Simulation summary

Crystal  Symmetry  System  Functional  Remark  Volume [Å3/atom]  measured
C3 Ge1 Si4  P-43m, cubic  pressurized to 4 GPa  MS2  -  12.4  -
La1 Sc1 Zn4  P6/mmm, hexagonal  -  HSE12+SOC  -  20.8  -
Ge1 In1 S3  C2/m, monoclinic  (001) biaxial strain, ε = -1%  r2SCAN+D3(BJ)  -  22.5  -
Au1 In2 Pd1  P4/mmm, tetragonal  pressurized to 10 GPa  r2SCAN+SOC  -  17.3  -
Ta3VRh4  I4/mmm  -  DFT (PBEsol)  -  14.9  -
Fe1 Ni4 Rh1  Amm2, orthorhombic  -  r2SCAN meta-GGA  -  11.4  -
Pb2SeTe  Pmc21  -  r2SCAN meta-GGA  doubtful: it relaxed to a cell whose proportions differ from the given one's by over 8%  39.1  -
Ni3Ge  P63/mmc  -  PET-OMat-S (machine-learned potential)  -  11.4  -
Ag2 Ge1 Mg1 S4  P-42m, tetragonal  -  mBEEF  -  22.6  -
zinc-blende GaSb  F-43m  +1.2% biaxial strain in the (111) plane  DFT (PBEsol)  -  29.0  -
Ag1 Ga1 Hg2 S4  I-42m, tetragonal  (001) biaxial strain, ε = +1%  DFT-LDA  -  22.7  -
Pb1 Sn1 Te2  R-3m, rhombohedral  -  DFT (PBEsol)  -  32.3  -
Cs4Zn4As3P  Imm2  -  DFT (PBEsol)  -  29.2  -
LiBO2 (lithium metaborate)  I-42d, tetragonal  -  DFT (PBEsol)  -  7.1  LiBO2 (P21/c): volume = 9.26 Å³/atom (diffraction)
Ge2 Mo3 Si1 V3  P-62m, hexagonal  -  DFT-LDA  -  13.9  -
delta-AuSn  P63/mmc  +1% uniaxial strain along [11-20]  HSE06 hybrid DFT  doubtful: differences from other cells or methods may come from unequal k-meshes, smearings or other settings  23.1  unstrained AuSn (P63/mmc): volume = 22.35 Å³/atom (diffraction)
Ga2BiPO8  Cmmm  -  SevenNet-0 (machine-learned potential)  -  10.6  -
La2 Ni1 Zn1  R3m, rhombohedral  -  r2SCAN meta-GGA  -  25.8  -
Ba2Au3Ga  Pmm2  -  BLYP  -  30.3  -
Al  I4/mmm  -  DFT-LDA  -  16.3  Al (Fm-3m): volume = 16.41 Å³/atom (diffraction)
K2SrSnS4  I-42m  -4.5% biaxial strain in the (001) plane  WC  -  24.1  -
Ir1 Pt1 Sc1 Zn1  F-43m, cubic  -  DFT-LDA  -  14.6  -
SiSe2 (silicon(IV) selenide)  I-42d, tetragonal  -  r2SCAN meta-GGA  -  26.4  SiSe2 (Ibam): volume = 28.28 Å³/atom (diffraction)
MgLaRh4  F-43m  -  r2SCAN+rVV10  -  17.4  -
As1 Ga2 O8 Ta1  Cmmm, orthorhombic  (010) biaxial strain, ε = -2.4%  PET-MAD-S 1.6+D3(BJ) (machine-learned potential)  -  9.8  -
Ba4 Ge1 S4 Se4 Si1  Pm, monoclinic  -  r2SCAN meta-GGA  -  29.4  -
Ba1 Cu1 La1 O4  I4mm, tetragonal  (001) biaxial strain, ε = +2%  r2SCAN meta-GGA  -  14.2  -
Ag1 Mg1 Pt1 Zn1  F-43m, cubic  -  r2SCAN meta-GGA  -  15.6  -
Au2 C2 Fe3 Mn1  Pm, monoclinic  -  DFT (PBEsol)  -  11.3  -
Mg1 O4 Zn3  R-3m, rhombohedral  pressurized to 2 GPa  r2SCAN meta-GGA  -  9.5  -
Ga2 P1 Sb1  R3m, rhombohedral  (0001) biaxial strain, ε = -2.4%  DFT-LDA  -  23.1  -
Ba2 Hf1 O6 Zr1  P4/mmm, tetragonal  -  AM05  -  14.5  -